DFT results

Q: What does AM05 give for CdZnS2 in P3m1 (+1% uniaxial strain along [0001])?
A: The volume per atom is 22.6 Å³/atom.

Q: What does DFT-PBE give for B2 AuZn in Pm-3m?
A: The volume per atom is 16.1 Å³/atom.
As measured, AuZn (Pm-3m) has a volume of 15.48 Å³/atom (diffraction).